Computed values

compound; space group; case; expt.; method; remark; result
Hf2ZrTiO8; Pmm2; -; -; GGA-PBE; -; formation energy from the elements -3.31 eV atom⁻¹
ordered In₀.₂₅Ga₀.₇₅Se₀.₇₅S₀.₂₅; P3m1, #156; -; -; PBE+D3(BJ); -; m_h* (harmonic average over directions) 0.248 m_0
YSbTe₄; P6̄m2, #187; -; -; DFT-LDA; doubtful: it includes the strain energy of another functional's geometry; formation energy from the elements -0.42 eV atom⁻¹
ordered In₀.₅Al₀.₅Sb; P3m1, #156; +1% uniaxial strain along [11-20]; -; DFT-LDA; -; volume per atom 31.1 Å³/atom
alpha-Ge₃N₄; -; at 8 GPa; Ge3N4 (Fd-3m) at ambient pressure: highest zone-centre phonon = 856 cm⁻¹ (powder, Raman spectroscopy); PET-MAD-S 1.6 (machine-learned potential); without LO-TO splitting; highest Γ-point phonon frequency 936 cm^-1
Co₇Fe₉; Pm3̄m, #221; -; -; GGA-PBE; -; volume per atom 11.5 Å³/atom
ordered K₀.₅Li₀.₅TaO₃; Pmm2, #25; -; -; LAK; doubtful: it includes the strain energy of another functional's geometry; formation energy from the elements -3.00 eV atom⁻¹
ordered Sc₀.₂₅Ga₀.₂₅Al₀.₅N; P4mm, #99; -3% uniaxial strain along [100], other dimensions held; -; GGA-PBE; without LO-TO splitting; highest Γ-point phonon frequency 740 cm^-1
HfO₂; -; 2D sheet; -; GGA-PBEsol; -; "mean distance to the closest neighbouring atom 2.098 Å; thickness excluding van der Waals radii 1.938 Å; lattice constant a 3.223 Å; mean bond length between the O site and its 3 nearest neighbours 2.098 Å"
TaZrSi₄; F222, #22; -; -; DFT-LDA; -; formation energy from the elements -0.60 eV atom⁻¹
Cu₂Co; Fm3̄m, #225; -; -; optB88-vdW; doubtful: it includes the strain energy of another functional's geometry; formation energy from the elements 0.76 eV atom⁻¹
NiS; Fm-3m; +4.5% uniaxial strain along [111], other dimensions held; -; GGA-PBE; -; σ_uniaxial (tensile > 0) 6.381 GPa
ordered Sn₀.₀₆₂₅Ge₀.₃₁₂₅Si₀.₆₂₅; P1, #1; -1.2% uniaxial strain along [010]; -; GGA-PBEsol; -; "lattice constant a 6.852 Å; lattice parameter b 7.792 Å; cell parameter along the c axis 7.883 Å; ρ 3.673 g/cm3; mean distance to the closest neighbouring atom 2.374 Å; smallest first-neighbour distance of tin 2.516 Å"
SnTiBa₂O₆; P4/mmm, #123; +1.2% biaxial strain in the (001) plane; -; GGA-PBEsol; -; strain along the (001) plane normal -0.754 %
NiCoSb₆; C2/m, #12; +1% biaxial strain in the (001) plane; -; PET-OMat-S (machine-learned potential); -; "strain energy per atom 2.190 meV atom⁻¹; mean in-plane normal stress in the tension-positive convention 1.437 GPa"
AlCu2InO4; P-3m1; -0.8% biaxial strain in the (0001) plane; -; MACE-MPA-0+D3(BJ) (machine-learned potential); -; "strain energy per atom 1.057 meV atom⁻¹; mean in-plane normal stress in the tension-positive convention -1.799 GPa"
MoTiN₂O₂; C2/m, #12; +1% biaxial strain in the (010) plane; -; GLLB-SC; doubtful; m_h* (harmonic average over directions) 2.366 m_0
Janus SnSSe; P3m1, #156; +2.4% biaxial strain in the (0001) plane; -; PBEsol+D3(BJ); -; computed direct band gap 0.443 eV
Al₂Ti₅C₃ MAX phase; -; +1% uniaxial strain along [0001], other dimensions held; -; GGA-PBE; -; "mean distance to the closest neighbouring atom 2.269 Å; smallest first-neighbour distance of carbon 2.078 Å; longest center-to-vertex distance in the C coordination polyhedron 2.201 Å"
MgTaOs2C4; P4mm; -; -; GGA-PBE; -; volume per atom 12.0 Å³/atom
AlGa₂BN₄; Pm, #6; -3% biaxial strain in the (001) plane; -; GW (G₀W₀@PBE); -; computed energy gap 3.36 eV
SnGe; Pmma; -; -; GFN1-xTB (tight binding); -; volume per atom 28.3 Å³/atom
AlGa₂N₃; Immm, #71; -; AlGa2N3 (alloy, P63mc): band gap = 4.09 eV (film, photoluminescence peak); HSE06@PBE; -; computed energy gap 2.52 eV
β-quartz SiO₂; -; +3% biaxial strain in the (10-10) plane; -; MACE-MPA-0 (machine-learned potential); -; "strain energy per atom 16.72 meV atom⁻¹; mean in-plane normal stress in the tension-positive convention 6.344 GPa"
PbCoH₃; Cmcm, #63; -; -; rVV10; -; volume per atom 11.7 Å³/atom
Ge₂SbGaTe₅; P3m1, #156; -3% biaxial strain in the (0001) plane; -; rev-vdW-DF2; -; "lattice constant a 4.069 Å; cell parameter along the c axis 17.29 Å; ρ 6.528 g/cm3; mean distance to the closest neighbouring atom 2.895 Å; smallest first-neighbour distance of gallium 2.742 Å; longest center-to-vertex distance in the Ga coordination polyhedron 3.076 Å"
SnHgSe2; -; sheet; -; SCAN; -; electron effective mass m* 0.37 m_0
FeB2N3; R32; -0.8% biaxial strain in the (0001) plane; -; rev-vdW-DF2; -; volume per atom 8.9 Å³/atom
wurtzite SiGe; P63mc; -2% uniaxial strain along [1-100]; -; Tersoff (force field); -; volume per atom 21.0 Å³/atom
Co₂NiS₄; Fd3̄m, #227; +1.6% uniaxial strain along [110]; -; PET-OMat-S (machine-learned potential); -; volume per atom 14.6 Å³/atom
Y6InAlN8; C2/m; -0.75% uniaxial strain along [100]; -; GGA-PBEsol; -; "strain energy per atom 0.693 meV atom⁻¹; σ_uniaxial (tensile > 0) -2.227 GPa"
SnPb₂S₂Se; Imm2, #44; -; -; r²SCAN; -; volume per atom 26.7 Å³/atom